Calculated properties

Formula & Symmetry & System & measured & Method & Remark & Result \\
\hline
ordered SnS$_{1.25}$Se$_{0.75}$ & P3m1 & -4.5% biaxial strain in the (0001) plane, other dimensions held & unstrained SnS1.25Se0.75 (alloy, P-3m1): optical gap = 1.71 eV (300 K, piezoreflectance) & LDA & - & calculated band-gap energy 0.0 eV \\
SnAsGe$_2$ & Pmm2 & at 8 GPa & - & PBEsol & doubtful & mean density of states in a window of roughly ±0.2 eV centred on E$_F$ 0.362 states/eV per atom \\
lead zinc sulfide (PbZnS$_2$) & R3m & - & - & PBEsol & - & theoretical density 5.493 g/cm³; ⟨d$_{NN}$⟩ 2.442 angstrom; cell parameter a 3.879 angstrom; cell parameter along the c axis 23.43 angstrom; mean first-shell distance ⟨R⟩ for the S site 2.497 angstrom \\
Ta4NBr & P4mm & - & - & MACE-MPA-0 (machine-learned potential) & without LO-TO splitting & highest phonon wavenumber at q = 0 (without LO–TO splitting) 383 cm-1 \\
willemite-II silicon nitride & - & +2.25% shear strain between [001] and [110] & Si3N4 (amorphous): electron mass = 0.5 m_e (film, approximate value) & PBE & doubtful & m$_e$* 0.75 m₀ \\
Si7Ge & P-43m & +2.4% biaxial strain in the (001) plane & - & PET-MAD-S 1.6 (machine-learned potential) & - & volume per atom 21 A^3/atom \\
ordered In$_{0.5}$Al$_{0.5}$N & P3m1 & - & - & r2SCAN & - & m$_e$* 0.17 m₀ \\
indium gallium nitride (InGa$_2$N$_3$) & P6$_3$mc & +3% uniaxial strain along [11-20] & - & r2SCAN & - & E$_{strained}$ − E$_{unstrained}$ 7.673 meV/atom; longitudinal stress in uniaxial tension (+) or compression (−) 6.454 GPa \\